Simulation summary

gallium mononitride (P6̄m2) by r²SCAN+rVV10 -> bulk modulus 103 GPa; vs experiment: GaN (hexagonal, P63mc): bulk modulus 188 GPa
CoRb₂I₄ (P2₁/m), neutral cobalt interstitial, 28-atom supercell by CAM-B3LYP (remark: doubtful) -> computed widest gap near the Fermi level 3.839 eV
Cr₂CO (Cmcm) by DFT-PBEsol (remark: doubtful: the cells may be in different spin or electronic states, so their differences needn't come from the stated change) -> density of states within about 0.4 eV of the Fermi level 1.067 states/eV per atom, spin polarisation near the Fermi level 52.21 %, largest spin moment on one atom 1.117 μB
NbNiO₄ (C2/m), (001)-oriented surface, 12.2 Å thick layer by optPBE-vdW (remark: doubtful) -> work function 6.38 eV
Ni3AgCu4 (Pmm2), neutral Ni-on-Ag antisite, 32-atom cell, from the pure elements by DFT-r2SCAN -> defect formation energy -0.37 eV
ZrSnS2Te2 (P3m1) by HSE06+D3(BJ) -> density of states within about 0.4 eV of the Fermi level 0.220 states/eV per atom
ZrTi2C3 (I4/mmm), (110) surface, 4.4 Å film by HISS -> work function 3.40 eV
SnIrY (Pnma) by SevenNet-l3i5 (machine-learned potential) -> energy of formation -0.83 eV/atom
zirconium(IV) telluride (C2/m), bismuth substitutional on tellurium, 1 out of 24 by N12 -> density of states within about 0.4 eV of the Fermi level 0.375 states/eV per atom
FeCa₃N₃ (P6₃/m), neutral calcium interstitial, 28-atom supercell, referenced to the pure elements by PET-OMat-S (machine-learned potential) -> defect formation energy 1.56 eV
HfSi (Fm-3m) by PET-OMAD-S (machine-learned potential) -> volume 18.5 Å³/atom; vs experiment: HfSi (Pnma): volume 16.97 Å³/atom (diffraction)
NiC₂N₂Se₂ (C2/m) by PBEsol+SOC -> largest spin moment on one atom 1.233 μB, largest orbital moment on one atom, in size 0.099 μB
GaZnIr₂ (P4/mmm), (110)-oriented surface, 6.4 Å thick layer by DFT-r2SCAN -> mean distance to the nearest neighbour 2.555 Å, distance between the film's outermost nuclei 4.529 Å, shortest distance between two atoms 2.497 Å
TaNb6Mo2 (C2/m), (100) surface, 14.6 Å film by r²SCAN+SOC -> work function 3.79 eV
InZnZr₂ (I4/mmm), (100)-oriented surface, 6.5 Å thick layer by PET-OMat-S (machine-learned potential) -> surface energy 1.29 J/m2
In₄PtSc₅ (P4/mmm), (101)-oriented surface, 9.6 Å thick layer by DFT-HSE06 (remark: doubtful: it includes the strain energy of another functional's geometry) -> surface energy 1.30 J/m2
MgNi2Al (Fm-3m), (110) surface, 8.3 Å film by DFT-PBEsol -> work function 4.34 eV
ordered BiSe₀.₅S₁.₅ (Cm) by PET-OMAD-S+D3(BJ) (machine-learned potential) -> energy of formation -0.44 eV/atom
ordered NbAs₀.₁₂₅P₀.₈₇₅ (Amm2), bismuth substitutional on phosphorus (site 3 of 5), 1 out of 14 by DFT-HSE06 -> density of states within about 0.4 eV of the Fermi level 0.171 states/eV per atom
Al₃Ga₂O₈ (C2/m), (100)-oriented surface, 9.0 Å thick layer by DFT (LDA) -> work function 7.16 eV
Sb2AsS2 (C2/m), Al substituting for As, 1 in 6 by r²SCAN+D3(BJ) -> substitution energy 0.68 eV
Cr₃Ti₅N₈ (P4mm) by DFT-PBEsol -> density of states within about 0.4 eV of the Fermi level 0.493 states/eV per atom, spin polarisation near the Fermi level 16.84 %, shear modulus (Hill average) 176.2 GPa, Young's modulus (Hill average) 437.9 GPa, elastic constant C11 516.4 GPa, elastic constant C12 202.1 GPa
AlMg₂Ca₃ (P2/m), neutral magnesium-on-aluminum antisite, 48-atom supercell, referenced to the pure elements by PET-OMat-S (machine-learned potential) -> defect formation energy 0.30 eV
Ni₂CeP₂ (I4/mmm), (100)-oriented surface, 5.8 Å thick layer by DFT-PBEsol -> computed band gap 0.00 eV